DFT results

ZnMg₂O₃ in Immm, +1.6% uniaxial deformation along [001]
functional: PBEsol
mean atomic volume: 9.6 Å3/atom

ZrRb₂ClBr₅ in I4mm
functional: HSE06
mean atomic volume: 35.4 Å3/atom

Ca₂S₅O in C2
functional: Hartree-Fock
mean atomic volume: 24.5 Å3/atom

Ta₃NaCs₂O₉ in P-3m1
functional: MACE-MPA-0 (machine-learned potential)
mean atomic volume: 13.7 Å3/atom

NbPSe in Immm
functional: PBEsol
mean atomic volume: 17.0 Å3/atom
experiment: volume = 17.15 Å³/atom (diffraction)

SrMgIn4Pd2 in Immm
functional: PET-OMat-S (machine-learned potential)
mean atomic volume: 23.8 Å3/atom

RhRu in Pmma
functional: PBEsol
mean atomic volume: 13.4 Å3/atom

SnK₂Br₄ in C2/m
functional: LDA
mean atomic volume: 31.6 Å3/atom

YTiRu2 in P4/mmm
functional: vdW-DF-cx
mean atomic volume: 16.5 Å3/atom

cubic lithium bismuthide
functional: r²SCAN
mean atomic volume: 18.7 Å3/atom

ZrVS₃Se in Cm
functional: optPBE-vdW
mean atomic volume: 21.7 Å3/atom

SnCd₄Te₅ in Immm
functional: PBEsol
mean atomic volume: 27.6 Å3/atom

Ga2AlPAs2 in I-4m2, +0.8% biaxial strain in the (001) plane
functional: PBEsol
mean atomic volume: 22.1 Å3/atom

Mo₂Ti₂C₃ in C2/m, (001) biaxial strain, ε = +1.5%
functional: PBEsol
mean atomic volume: 11.3 Å3/atom

GaZnPdRh in Cmm2
functional: HSEsol
mean atomic volume: 13.4 Å3/atom

GaAl₃InCuO₈ in R3m, (0001) biaxial strain, ε = -1.5%
functional: r²SCAN
mean atomic volume: 9.9 Å3/atom

Al₄Cu₃Ni in P4/mmm
functional: r²SCAN
mean atomic volume: 12.6 Å3/atom

GaAlNi in Amm2
functional: r²SCAN
mean atomic volume: 14.9 Å3/atom

ScTe (scandium monotelluride) in P6₃/mmc, under 3 GPa
functional: HSE06
mean atomic volume: 24.0 Å3/atom
experiment: ScTe (P63/mmc) at ambient pressure: volume = 24.71 Å³/atom (293 K, diffraction)

InCo₂Hf in Fm-3m
functional: optB86b-vdW
mean atomic volume: 14.8 Å3/atom

Ag5Sn in R32
functional: PBEsol
mean atomic volume: 17.6 Å3/atom

InGaAl2P4 in Cm, -4.5% biaxial strain in the (001) plane
functional: MACE-MPA-0+D3(BJ) (machine-learned potential)
mean atomic volume: 20.6 Å3/atom

La₃SbBi₂ in P-3m1
functional: LDA
mean atomic volume: 33.8 Å3/atom

MgGaAlSeS2Te in P1, -0.8% biaxial strain in the (001) plane
functional: HSE12
mean atomic volume: 25.4 Å3/atom

Li₄LuLa₃O₄ in I4mm
functional: r²SCAN
mean atomic volume: 23.8 Å3/atom

TiScSi in P4/nmm
functional: r²SCAN+SOC
mean atomic volume: 18.1 Å3/atom

ordered KLiS₀.₅Se₀.₅ in P4mm
functional: BLYP
mean atomic volume: 24.5 Å3/atom

SbN2SeS in C2/m
functional: LDA
mean atomic volume: 22.4 Å3/atom

HfO₂ (hafnium dioxide) in Pca2₁, (001) biaxial strain, ε = -3%
functional: PET-OMAD-S (machine-learned potential)
mean atomic volume: 10.5 Å3/atom
experiment: unstrained HfO2 (P21/c): volume = 11.53 Å³/atom (diffraction)

Mg3TaRh4 in R-3m
functional: r²SCAN
mean atomic volume: 15.0 Å3/atom

ordered ZnS₀.₄Se₀.₂Te₀.₄ in Cm, (001) biaxial strain, ε = +2%
functional: Stillinger-Weber (force field)
mean atomic volume: 24.4 Å3/atom

ordered Mg₀.₂₅Cd₀.₅Hg₀.₂₅Se in I-42m
functional: PET-OMAD-S (machine-learned potential)
mean atomic volume: 27.8 Å3/atom